Computed values

Formula  Symmetry  Case  observed  Functional  Remark  Result
bismuth metasilicate  Cmc2₁  -  -  HSE06@PBE  -  theoretical bandgap 3.95 eV
Si2CGe  P-4m2  +2% uniaxial strain along [110]  -  r2SCAN  doubtful  DOS near EF (about ±0.2 eV) 0.024 states/eV per atom
PrV₂CSb  Cmcm  -  -  PBE  -  enthalpy of formation -0.28 eV/atom
Mn₃Sb  Pm3̄m  -  -  PBE  -  enthalpy of formation 0.08 eV/atom
Li₂PbO₂  P2₁2₁2₁  -  -  PBEsol  -  ρ 6.327 g/cm3; mean NN distance 1.974 Å; cell parameter a 5.268 Å; unit-cell parameter b 5.936 Å; lattice parameter c 8.497 Å; mean Li-site bond distance (CN = 4) 2.066 Å
L10 NiFe  -  +3% uniaxial strain along [001]  unstrained NiFe (P4/mmm): volume 11.49 Å³/atom (diffraction)  PBEsol  -  mean atomic volume 10.9 A^3/atom
TaNb₂P₃  Fdd2  +0.75% biaxial strain in the (001) plane  -  PBEsol  -  cell parameter a 4.725 Å; unit-cell parameter b 14.18 Å; lattice parameter c 11.20 Å; ρ 8.142 g/cm3; mean NN distance 2.517 Å; distance from phosphorus to the closest atom in its first coordination shell 2.517 Å
ordered MnS₀.₅Te₀.₅  Pm  -  -  PET-OMat-S (machine-learned potential)  doubtful: it relaxed to a cell whose proportions differ from the given one's by over 8%  enthalpy of formation -0.25 eV/atom
molybdenum(IV) sulfide  P2₁/m  -  -  LDA (VWN)  -  theoretical bandgap 0.00 eV
VSeO₄  P2₁/c  spins alternating (010) planes  -  AM05+U  doubtful: it includes the strain energy of another functional's geometry  energy relative to the solution obtained from ferromagnetic initial spins 1.18 meV per V atom
rock-salt NaF  Fm-3m  -1% uniaxial strain along [110]  unstrained NaF (Fm-3m): band gap 11.0 eV  PBE0@PBE  -  theoretical bandgap 9.04 eV
TiRuTe  F4̄3m  +4.5% biaxial strain in the (111) plane  -  PET-OMAD-S (machine-learned potential)  -  strain-induced change in total energy 39.58 meV per atom; average of the two in-plane principal stresses (tension taken as positive) 7.972 GPa
ordered In₀.₅Ga₀.₅AlSe₃  R3  -  -  PBE+D3(BJ)  -  theoretical bandgap 0.00 eV
Hg₃Bi₂  Pn3̄m  on the lattice of Sn3Bi2  -  LDA  doubtful  DOS near EF (about ±0.2 eV) 0.615 states/eV per atom
ordered Cd₀.₅Zn₀.₅Te₀.₂₅Se₀.₇₅  Fmm2  -  -  PBE  -  cell parameter a 8.531 Å; unit-cell parameter b 8.586 Å; lattice parameter c 12.24 Å; ρ 5.333 g/cm3; mean NN distance 2.572 Å
ordered Ca₀.₅Sr₀.₅TiO₃  Amm2  -3% biaxial strain in the (001) plane, other dimensions held  -  r2SCAN+D3(BJ)-ATM  -  me* 0.58 m_e
CoCuAl  P3m1  -  -  r2SCAN  -  DOS near EF (about ±0.2 eV) 0.391 states/eV per atom; mean magnitude of the group velocity on the Fermi surface 4.794 10⁵ m/s; spin polarisation of the electronic states near the Fermi level -5.40 %; maximum local spin moment 1.478 μ_B
rock-salt ZrN  Fm-3m  +1% biaxial strain in the (001) plane  -  PET-OMAD-S (machine-learned potential)  -  strain-induced change in total energy 4.126 meV per atom; average of the two in-plane principal stresses (tension taken as positive) 5.466 GPa
BaGaBO3H2  P63/m  -  -  SevenNet-l3i5+D3(BJ) (machine-learned potential)  -  elastic stiffness constant C44 30.21 GPa; Hill-averaged Poisson ratio 0.352; polycrystalline longitudinal sound velocity 4.799 km/s; transverse elastic wave velocity in the polycrystal 2.293 km/s; Debye temperature from elastic wave velocities 332.9 K
ordered In₁.₅Ga₀.₅AsBi  R3m  -  -  PBE  -  ρ 6.153 g/cm3; mean NN distance 2.726 Å; cell parameter a 4.534 Å; lattice parameter c 44.65 Å; mean Bi-site bond distance (CN = 4) 2.845 Å
VNbC  P2/m  -  -  SCAN  -  theoretical bandgap 0.00 eV
SnReSe₄  P6̄m2  -  -  PBE+D3(BJ)  -  enthalpy of formation -0.06 eV/atom
ordered HgSe₀.₅Te₀.₅  R3m  -  -  r2SCAN+D3(BJ)  -  mean atomic volume 32.1 A^3/atom
IrCoAl₂  P4/mmm  -  -  WC  -  magnetic moment per atom 0.05 μB per atom
PdCoGaAl  P4mm  -  -  PBE  -  theoretical bandgap 0.00 eV
LaBN2  P-1  +3% biaxial strain in the (010) plane  unstrained LaBN2 (P-1): volume 12.64 Å³/atom (diffraction)  PBEsol  -  mean atomic volume 12.8 A^3/atom
VTaC₂  P4/mmm  -  -  PBEsol  -  enthalpy of formation -0.55 eV/atom
Ni₂PtCuAl₂  P4̄m2  -  -  LDA  -  mean atomic volume 14.6 A^3/atom
Al₂GaP₂As  P3m1  +3% biaxial strain in the (10-10) plane, other dimensions held  -  LDA  -  directionally averaged hole effective mass (harmonic mean) 0.166 m_e
RbZn₄As₃  P4/mmm  +1.5% biaxial strain in the (001) plane, other dimensions held  -  PBE  -  strain-induced change in total energy 3.020 meV per atom; average of the two in-plane principal stresses (tension taken as positive) 1.314 GPa
Hf2ZrAl  Pmm2  -0.8% biaxial strain in the (010) plane  -  PBEsol  -  cell parameter a 3.071 Å; unit-cell parameter b 4.996 Å; lattice parameter c 5.250 Å; ρ 9.797 g/cm3; mean NN distance 2.996 Å; distance from zirconium to the closest atom in its first coordination shell 3.001 Å
NaOH  Pbcm  -0.75% biaxial strain in the (010) plane  -  PBEsol  -  first-shell H bond distance (max.) 0.988 Å